How well do first-principles methods describe LuB4 (P4/mbm)?

Density
- calculated, r2SCAN+rVV10: 7.47 g/cm³
- calculated, DFT (r2SCAN): 7.43 g/cm³
- lab: 7.515 g/cm³ (X-ray density)
- lab: 7.37 g/cm³ (tetragonal, theoretical density from lattice)

Lattice constant c
- calculated, DFT (r2SCAN): 3.968 Å
- lab: 3.974 Å

Lattice constant a
- calculated, DFT (r2SCAN): 7.02 Å
- lab: 7.036 Å (tetragonal)
- lab: 6.983 Å (UB4 type)